First-principles data

Within MS2, Pb7Se3Te4 [R3m, #160] (remark: doubtful: it includes the strain energy of another functional's geometry) is found to have a formation energy per atom of -0.43 eV atom⁻¹. In experiments on BiTe (P-3m1), the formation enthalpy is -34 kJ/mol (298 K, EMF of concentration cells). Within r2SCAN, BiTe [Fm-3m] is found to have a formation energy per atom of -0.05 eV atom⁻¹. Within r2SCAN, CdMgSi2As4 [I-4, #82] is found to have a formation energy per atom of -0.32 eV atom⁻¹. K4ThS4 [C2/m] was studied in SevenNet-l3i5+D3(BJ) (machine-learned potential), where its formation energy per atom equals -1.62 eV atom⁻¹. Within r2SCAN, Rh3Pt [I4/mmm] (remark: doubtful: it includes the strain energy of another functional's geometry) is found to have a formation energy per atom of -0.01 eV atom⁻¹. WTa3Se6 [R3, #146] was studied in PBEsol, where its formation energy per atom equals -0.46 eV atom⁻¹. VMnSe3 [P21/m, #11] was studied in r2SCAN (remark: doubtful: it includes the strain energy of another functional's geometry), where its formation energy per atom equals -0.84 eV atom⁻¹. Within PBEsol, MoV2Si5C8 [R3m, #160] is found to have a formation energy per atom of 0.05 eV atom⁻¹. Within r2SCAN, La4InSbSe2 [P2/m] is found to have a formation energy per atom of -1.62 eV atom⁻¹. Within MACE-MPA-0 (machine-learned potential), Co4MnTi [F-43m, #216] is found to have a formation energy per atom of -0.16 eV atom⁻¹. Within r2SCAN+rVV10, NiRuCo4 [P-6m2, #187] (remark: doubtful: it includes the strain energy of another functional's geometry) is found to have a formation energy per atom of 0.10 eV atom⁻¹. Experiment gives SiC (P63mc) a formation enthalpy of -66.6 kJ/mol (4H). Within LDA, 4H-SiC [P63mc, #186] (initial space group P63mc) is found to have a formation energy per atom of -0.26 eV atom⁻¹. Hg2Cd2S2TeSe [P4/mmm] was studied in PET-MAD-S 1.6 (machine-learned potential), where its formation energy per atom equals -0.30 eV atom⁻¹. C4H9PO4Te [Pc, #7] was studied in r2SCAN+D3(BJ), where its formation energy per atom equals -0.45 eV atom⁻¹. ZrSrSeO6 [P312, #149] was studied in PBEsol, where its formation energy per atom equals -2.17 eV atom⁻¹. Within PBEsol, SnAuSc [P-62m, #189] is found to have a formation energy per atom of -0.68 eV atom⁻¹.